DFT results

W₃ZrSi₈ [Cm, monoclinic] by SevenNet-l3i5 (machine-learned potential) (remark: doubtful: it relaxed to a cell whose proportions differ from the given one's by over 8%) => min. optical phonon freq. at Γ (imag. as negative) 16.02 1/cm
InAl₄N₅ [R-3m, rhombohedral] by PBEsol => min. optical phonon freq. at Γ (imag. as negative) 118.0 1/cm, average high-frequency dielectric constant 6.028, directionally averaged long-wavelength refractive index 2.455, optical anisotropy Δn (ne − no) 0.055 [experiment: Al0.8In0.2N (alloy, P63mc): electronic permittivity 4.57 (film, in the basal plane, 300 K, spectroscopic ellipsometry), size of the birefringence 0.068 (film, at 413 nm, optically positive, spectroscopic ellipsometry)]
HfCu [P-6m2] by SCAN => density of states within about 0.2 eV of the Fermi energy 0.886 states/eV per atom, ⟨vF⟩ 3.424 10⁵ m/s
ZnCdS₂ [P-4m2, tetragonal], at 1.5 GPa by PBEsol (remark: without LO-TO splitting) => highest optical phonon frequency at Γ 315 1/cm
Sn₂Si₃C₅ [Cm, monoclinic] by MACE-MPA-0 (machine-learned potential) (remark: without LO-TO splitting) => highest optical phonon frequency at Γ 748 1/cm
GaScO₃ [C2/m, monoclinic] by r2SCAN => calculated minimum direct band gap 4.518 eV
AgS [I4₁/acd, tetragonal] by PBEsol => volume 18.5 A^3/atom
ZnCd₃Se₄ [Pm, monoclinic], +2.4% uniaxial strain along [100], other dimensions held by r2SCAN => calculated minimum direct band gap 1.033 eV
SnCd2Te3 [I4/mmm] by r2SCAN => density of states within about 0.2 eV of the Fermi energy 0.233 states/eV per atom
alpha-quartz SiO₂, +2.4% uniaxial strain along [0001] by PBE+D3(BJ) => calculated band-gap energy 5.79 eV [experiment: unstrained SiO2 (quartz, P3121): band gap 9.3 eV (single crystal, 298 K, indirect)]
wurtzite GaP [P63mc] by CHGNet 0.3.0 (machine-learned potential) => volume 20.8 A^3/atom [experiment: GaP (F-43m): volume 20.24 Å³/atom (diffraction)]
CuPt-type GaInP₂ by PBEsol => min. optical phonon freq. at Γ (imag. as negative) 62.73 1/cm
BiSbSe₃, isolated sheet, -1% uniaxial strain along a shortest lattice vector by PBE => average nearest-neighbor distance 2.877 Å, vertical distance between the top and bottom atoms 7.000 Å, d_min(Bi–first shell) 2.864 Å, longest Bi–neighbour distance in the first coordination sphere 3.098 Å, in-plane transverse strain 0.249 %
double perovskite AgCs₂AsCl₆ [Fm-3m, cubic] by SevenNet-0 (machine-learned potential) => volume 29.8 A^3/atom
CoNi4Al5 [P4/mmm], -0.5% uniaxial strain along [100] by PET-MAD-S 1.6 (machine-learned potential) => volume 11.6 A^3/atom
PbSnSeTe [P2₁/m, monoclinic], +2.4% biaxial strain in the (100) plane by LDA (remark: doubtful) => energy relative to the unstrained structure 9.500 meV per atom
Al₃P₂As [P3m1, trigonal] by PET-OMAD-S (machine-learned potential) => bulk modulus B 78 GPa
LaAsIn2O6 [P-3m1] by MACE-MPA-0+D3(BJ) (machine-learned potential) (remark: without LO-TO splitting) => highest optical phonon frequency at Γ 571 1/cm
CdSiSb₂ [P4/mmm, tetragonal] by PBE => formation energy per atom 0.36 eV atom⁻¹
Al₂NP [P-4m2, tetragonal] by PBEsol => volume 15.0 A^3/atom
W2SeTe3, sheet by r2SCAN (remark: doubtful) => E_vac − E_VBM 4.78 eV
LuSi₂TaO₈ [I-4, tetragonal] by PBEsol => hole effective mass mh* harmonically averaged over directions 1.523 m_0
Mo₂W₂Se₇Te [Pm, monoclinic], +0.75% biaxial strain in the (100) plane by rev-vdW-DF2 => longest Te–neighbour distance in the first coordination sphere 2.723 Å, strain component in the direction normal to (100) -0.513 %
Mo₃WS₈ [Pmm2, orthorhombic] by r2SCAN (remark: doubtful: it includes the strain energy of another functional's geometry) => formation energy per atom -0.99 eV atom⁻¹